We ran PBE on tetragonal Fe4Co3Ni [P4/mmm, No. 123] and found that its near-Fermi-level density of states (DOS, window half-width ≈ 0.2 eV) is 1.066 states/eV per atom, its spin polarization near EF is -71.68 % and its largest single-site spin moment (m_max) is 2.752 μ_B.
When hexagonal MoP [P-6m2, No. 187] is calculated with MACE-MPA-0 (machine-learned potential), the compression modulus is 243 GPa. In the lab, it shows a bulk modulus of 213 GPa (WC-type hexagonal, powder, 300 K, high-pressure synchrotron XRD).
We ran PBE on a sheet of YI3 and found that its average in-plane Young's modulus Y2D is 11.42 N/m.
When rhombohedral ordered Sn0.6Ge0.3Si0.1 [R3m, No. 160] (-0.8% (0001) biaxial strain) is calculated with MACE-MPA-0 (machine-learned potential), the E_strained − E_unstrained is 0.931 meV/atom and the average of the two in-plane principal stresses (tension taken as positive) is -0.629 GPa.
We ran GFN1-xTB (tight binding) on tetragonal TiSi3C4 [P-4m2, No. 115] (uniaxial [001] strain of +2.4%, laterally clamped) and found that its calculated band-gap energy is 0.72 eV.
We ran LDA on hcp Ir (pressure: 10 GPa) (remark: without LO-TO splitting) and found that its maximum zone-center phonon frequency (no LO-TO splitting) is 224 cm^-1.
When hexagonal Co4GaBi [P-6m2, No. 187] is calculated with PBE, the lattice parameter along the a axis is 4.259 angstrom, the length of lattice vector c is 5.231 angstrom, the density is 10.40 g/cm3 and the mean nearest-neighbor separation is 2.417 angstrom.
We ran PBE on orthorhombic KNaGeAs2 [Ima2, No. 46] and found that its volume is 29.3 A^3/atom.
When trigonal SrMn2SbBi [P3m1, No. 156] is calculated with r2SCAN, the largest single-site spin moment (m_max) is 4.008 μ_B.
We ran PBEsol on cubic ordered Sr0.5Ca0.5HfO3 [Fm-3m, No. 225] and found that its formation energy from the elements is -3.36 eV/atom.
When orthorhombic Ag5CdSn2 [Pmm2, No. 25] (+2% axial strain in the [100] direction) is calculated with r2SCAN, the near-Fermi-level density of states (DOS, window half-width ≈ 0.2 eV) is 0.239 states/eV per atom.
We ran PW91 on MgLa2TiO6 [P4/mmm] (on the lattice of MgLa2SiO6) and found that its calculated band-gap energy is 1.75 eV.
We ran PBE on HfNb3O8 [Immm] and found that its volume is 12.2 A^3/atom.
We ran RPBE on CsCl-type TmZn and found that its near-Fermi-level density of states (DOS, window half-width ≈ 0.2 eV) is 3.549 states/eV per atom, its average band velocity magnitude at EF is 0.861 10⁵ m/s, its spin polarization near EF is -80.65 % and its largest single-site spin moment (m_max) is 1.575 μ_B.
When hexagonal ordered LiTa0.5Nb0.5PCl [P-6m2, No. 187] is calculated with PW91 (remark: doubtful: it includes the strain energy of another functional's geometry), the formation energy from the elements is -0.63 eV/atom.
When monoclinic V2O5 [P21/c, No. 14] is calculated with rev-vdW-DF2, the calculated Eg (direct) is 1.649 eV. Measurements on V2O5 (Pmmn) find a smallest direct gap of 2.3 eV (powder, diffuse reflectance).
We ran LDA on a sheet of InS (+3.2% uniaxial strain in its plane, at right angles to a shortest lattice vector) and found that its valence band maximum below the vacuum level is 6.49 eV.
When orthorhombic Ho2Co2Si [Fdd2, No. 43] is calculated with PBE, the lattice parameter along the a axis is 9.444 angstrom, the lattice parameter b is 14.24 angstrom and the length of lattice vector c is 5.240 angstrom.
When orthorhombic Ti2NbN3 [Immm, No. 71] (-2% (100) biaxial strain) is calculated with PBE, the lattice parameter along the a axis is 3.085 angstrom, the lattice parameter b is 4.226 angstrom, the length of lattice vector c is 8.986 angstrom, the density is 6.538 g/cm3 and the out-of-plane strain ε⊥ for the (100) orientation is 1.579 %.
When Ta2O5 [Cmmm] is calculated with PBEsol, the E − E(I4/mmm) is -149.8 meV/atom.
We ran HSE06@PBE on trigonal ordered Cs0.5Li1.5S [P-3m1, No. 164] (+2% (0001) biaxial strain) and found that its calculated band-gap energy is 3.53 eV.
We ran PBE+U on rhombohedral Ni2InVO6 [R3, No. 146] and found that its lattice parameter along the a axis is 5.190 angstrom and its length of lattice vector c is 13.98 angstrom.
We ran GFN1-xTB (tight binding) on TiO2-II [Pbcn] (-0.8% uniaxial strain along [001]) and found that its E_strained − E_unstrained is 0.389 meV/atom and its applied uniaxial stress (σ > 0 for tension) is -1.734 GPa.
When orthorhombic Sn3MgO4 [Amm2, No. 38] is calculated with PBE+D3(BJ), the total (electronic + ionic) dielectric constant is 15.1.